[r2SCAN] Ba₂ZrTaO₆ [P4/mmm]: density of states N(E) averaged over approximately E_F ± 0.2 eV = 0.196 states/eV per atom
[PBE] AuPdCo2Ge4 [Pm]: average volume per atom = 15 Å³ per atom
[PET-OMat-S (machine-learned potential)] PdAu3In [P3m1]: average volume per atom = 20 Å³ per atom
[PBE] GaHg [P2₁3], -1% uniaxial strain along [001] (remark: doubtful): total energy per atom referenced to zero strain = -0.124 meV atom⁻¹
[PBE] Cu2O [Pn-3m] (remark: without LO-TO splitting): maximum zone-center phonon frequency (no LO-TO splitting) = 618 cm^-1 [lab value: highest zone-centre phonon 605 cm⁻¹ (cuprite, single crystal, infrared reflectance with Kramers-Kronig transformation)]
[rev-vdW-DF2] YCl [P6₃mc]: calculated electronic band gap = 0.0 eV
[SevenNet-0 (machine-learned potential)] ordered GeS₀.₅Se₁.₅ [C2]: modulus of rigidity (Hill average) = 8.37 GPa, VRH Young's modulus = 21.22 GPa, Hill-averaged Poisson ratio = 0.267, polycrystalline P-wave velocity = 2.554 km/s, transverse wave speed c_T in a polycrystalline solid = 1.439 km/s, Debye temperature from elastic constants = 156.3 K
[PBE+D3(BJ)] Ga₆Al₂TeSe₇ [P3m1], at 4 GPa: average volume per atom = 23 Å³ per atom
[LDA] ordered Ge₁.₅Si₁.₅N₄ [R3], +0.8% biaxial strain in the (0001) plane: calculated lowest direct bandgap = 3.110 eV
[HSE06] ordered Ge₀.₅Si₀.₅O₂ [Cmmm], +3% uniaxial strain along [010]: calculated lowest direct bandgap = 4.408 eV
[WC] Nb₂Si₂Ge₃C [Fmm2] (remark: doubtful: it includes the strain energy of another functional's geometry): E_form = 0.3 eV atom⁻¹
[r2SCAN] CdHgSTe [P3m1] (remark: without LO-TO splitting): maximum zone-center phonon frequency (no LO-TO splitting) = 254 cm^-1
[LAK] InB2N3 [Fmm2]: effective mass of electrons = 0.42 m_e
[r2SCAN] BaSnZr2O6 [Pmm2] (remark: doubtful): reciprocal of the direction-averaged inverse hole effective mass = 2.084 m_e
[PBE] RhCo₂Pt₃ [P4/mmm], +0.5% uniaxial strain along [100]: magnetic moment = 0.8 μB/atom
[PET-OMat-S (machine-learned potential)] TlGaSeTe [Fmmm]: average volume per atom = 30 Å³ per atom
[HSE06@PBE] chalcopyrite AgGaS2 [I-42d]: calculated electronic band gap = 2.2 eV [lab value: band gap 2.67 eV (powder, UV-visible diffuse reflectance)]
[r2SCAN] cubic SrRuO3 [Pm-3m]: magnetic moment = 0.5 μB/atom [lab value: SrRuO3 (orthorhombic perovskite, Pnma): saturation moment per atom 0.28 μB]
[GFN1-xTB (tight binding)] CuPt-ordered Ga₀.₅Al₀.₅As: lowest optical phonon frequency at Γ (imaginary shown as negative) = 43.99 cm^-1
[PBE] Co₂RhNiP₂ [P6̄2m], at 10 GPa: unit-cell parameter a = 5.986 Å, cell parameter along the c axis = 6.467 Å, density ρ = 8.474 g/cm^3, ⟨d_NN⟩ = 2.252 Å, shortest center-to-vertex distance in the Co coordination polyhedron = 2.330 Å, d_max from Co to its first coordination shell = 2.865 Å
[GW (G₀W₀@PBE)] rock-salt LiBr [Fm-3m]: calculated lowest direct bandgap = 7.441 eV [lab value: band gap 7.6 eV (NaCl structure)]
[PBE] murdochite-type Ni₆MnO₈, -1.5% uniaxial strain along [110], other dimensions held (remark: not the ground state): density of states N(E) averaged over approximately E_F ± 0.4 eV = 0.503 states/eV per atom, spin polarization near the Fermi level = -13.10 %, maximum local spin moment = 2.722 μB, total energy per atom referenced to zero strain = 1.825 meV atom⁻¹, uniaxial tensile stress (negative in compression) = -3.230 GPa
[PBEsol] PbTi₂SnO₆ [P4/mmm] (remark: doubtful: it includes the strain energy of another functional's geometry): E_form = -2.5 eV atom⁻¹
[PET-OMat-S (machine-learned potential)] Co₄ZnPb [P6̄m2]: modulus of rigidity (Hill average) = 28.94 GPa, VRH Young's modulus = 80.68 GPa, elastic stiffness coefficient c11 = 206.1 GPa, elastic stiffness coefficient c12 = 141.4 GPa, elastic stiffness coefficient c13 = 54.69 GPa, elastic stiffness coefficient c33 = 232.9 GPa